BaHgO2 (P6322): calculated and measured properties

Volume: calculated: DFT (r2SCAN) 21.17 Å³/atom; r²SCAN+rVV10 20.75 Å³/atom; r²SCANh 21.08 Å³/atom | expt.: 20.59 Å³/atom (diffraction)